First-principles data

With HSE06, we obtain for ScCo2CSi (#42) an average volume per atom of 10.9 Å³/atom.

In experiments on unstrained NbAs2 (C2/m), the band gap is 0 eV (a metal, no gap). With HISS+SOC, we obtain for NbAs2 (niobium diarsenide) (#12) (-1.5% biaxial strain in the (100) plane) a calculated Eg of 0.00 eV.

With r2SCAN, we obtain for Sb3S2 (#139) a near-Fermi-level density of states (DOS, window half-width ≈ 0.2 eV) of 0.340 states/eV per atom.

With PBEsol, we obtain for TiCo2Al3 (P4/mmm) a near-Fermi-level density of states (DOS, window half-width ≈ 0.4 eV) of 0.610 states/eV per atom and a Γ-point frequency of the computational cell's topmost phonon branch of 399.0 cm^-1.

Calculations on Rb2Au6SiGe (R3m) with optB88-vdW yield an average volume per atom of 24.4 Å³/atom.

Calculations on the Zr-Au-Zn compound Zr2AuZn (#47) with HISS+SOC yield an average volume per atom of 19.0 Å³/atom.

Calculations on NiSe2 (nickel diselenide) (#164) (-2.4% biaxial strain in the (0001) plane) with rVV10 (remark: without LO-TO splitting) yield a highest phonon wavenumber at q = 0 (without LO–TO splitting) of 258 cm^-1.

Calculations on NiAs-type SnCu (+3% shear strain between [0001] and [11-20]) with optB88-vdW (remark: without LO-TO splitting) yield a highest phonon wavenumber at q = 0 (without LO–TO splitting) of 193 cm^-1.

With optB88-vdW, we obtain for the Pd-Au compound Pd3Au (#139) a softest optical mode frequency at q = 0 (negative if unstable) of 116.8 cm^-1.

With r2SCAN, we obtain for sodium silver fluoride (NaAgF6) (#148) (+1% uniaxial strain along [1-100]) a calculated Eg of 2.06 eV.

With r²SCAN+rVV10, we obtain for BeInAlSeS3 (#1) an excess enthalpy over a mechanical mixture of I-4 BeInAlSe4 and I-4 BeInAlS4 of 3.820 meV atom⁻¹.

Calculations on titanium niobium germanide (TiNbGe4) (#22) with HISS yield an average volume per atom of 15.6 Å³/atom.

Calculations on the Ag-Cu-Al compound Ag2Cu3Al2 (#12) (-2% uniaxial strain along [001]) with PET-MAD-S 1.6 (machine-learned potential) yield an E_strain of 0.969 meV atom⁻¹ and a uniaxial stress (tension positive) of -1.089 GPa.

Calculations on InSnSb (F-43m) with PBEsol yield a Γ-point frequency of the computational cell's topmost phonon branch of 109.6 cm^-1.

When unstrained Zr2Ni (I4/mcm) is measured, the band gap is 0 eV (a metal, no gap). With v2-sregTM, we obtain for CuAl2-type Zr2Ni (+1.5% uniaxial strain along [110]) a calculated Eg of 0.00 eV.

With r2SCAN, we obtain for lutetium indium tin oxide (Lu2InSn3O6) (#12) (-3% biaxial strain in the (010) plane, other dimensions held) an average nearest-neighbor distance ⟨dNN⟩ of 2.177 angstrom, a shortest O–X distance (X in the first shell) of 2.147 angstrom and a maximum first-shell O–neighbour separation r_max of 2.218 angstrom.

With PET-OMat-S (machine-learned potential), we obtain for magnesium indium aluminum selenide (MgInAlSe4) (#82) a GH of 15.72 GPa, an aggregate Young's modulus Y (VRH) of 39.86 GPa, an elastic stiffness constant C11 of 42.15 GPa, an elastic stiffness constant C12 of 17.23 GPa, an elastic stiffness constant C13 of 24.74 GPa and an elastic stiffness constant C33 of 40.57 GPa.

With HISS, we obtain for Ba2SiSe5 (#8) a calculated lowest direct band-gap energy E_dir of 2.311 eV and a harmonic average of the effective mass of holes over crystal directions of 0.792 m_0.

With vdW-DF-cx, we obtain for Au3Li (P4/mmm) a near-Fermi-level density of states (DOS, window half-width ≈ 0.2 eV) of 0.260 states/eV per atom.

Calculations on MoReS3Te (#156) with r²SCAN+D3(BJ) yield a near-Fermi-level density of states (DOS, window half-width ≈ 0.2 eV) of 0.395 states/eV per atom.

With PBEsol, we obtain for the Ta-Pt-Al compound Ta2PtAl3 (#194) a bulk elastic modulus of 190 GPa.

With HSE06, we obtain for rubidium magnesium indium chloride (RbMgInCl6) (#149) a calculated lowest direct band-gap energy E_dir of 5.331 eV.

With PET-OMat-S (machine-learned potential), we obtain for the Pd-In compound Pd5In (#155) a GH of 39.70 GPa, an aggregate Young's modulus Y (VRH) of 109.2 GPa, an elastic stiffness constant C11 of 209.6 GPa, an elastic stiffness constant C12 of 133.0 GPa, an elastic stiffness constant C13 of 97.71 GPa and an elastic stiffness constant C33 of 230.4 GPa.

Calculations on bismuth copper oxide (BiCuO4) (#65) with HSE06 (remark: without LO-TO splitting) yield a highest phonon wavenumber at q = 0 (without LO–TO splitting) of 716 cm^-1.

When unstrained LiIO3 (P63) is measured, the refractive index is 1.86 (single crystal). Calculations on alpha-lithium iodate (+0.8% biaxial strain in the (0001) plane) with HSE06+BSE yield a binding energy Eb of the lowest-energy direct exciton of 1.185 eV, a spectral position of the lowest-energy bright exciton of 4.185 eV and a refractive index n at 589 nm with electron-hole interaction of 2.064.

With LDA, we obtain for CaMnF6 (R-3) a calculated Eg of 2.40 eV.

Calculations on tungsten hafnium molybdenum oxide (WHfMoO6) (#1) with optPBE-vdW (remark: not the ground state) yield a max. atomic spin moment ms of 1.042 μ_B.

Calculations on SrCu2Se2 (P-3m1) with PBEsol yield a conduction-band effective mass of 0.08 m_0.

With HSE06, we obtain for HgCd2SSe2 (#156) (on the lattice of HgZn2SSe2) a calculated Eg of 1.10 eV.

With PET-OMat-S (machine-learned potential), we obtain for SrGe2Te3 (#164) an average volume per atom of 30.9 Å³/atom.

With HSE06, we obtain for scandium silicide (Sc3Si) (#194) an average volume per atom of 20.0 Å³/atom.

With HSE06, we obtain for rubidium rhodium hydride (Rb3RhH6) (#225) (-2.4% uniaxial strain along [110], other dimensions held) a calculated Eg of 4.64 eV.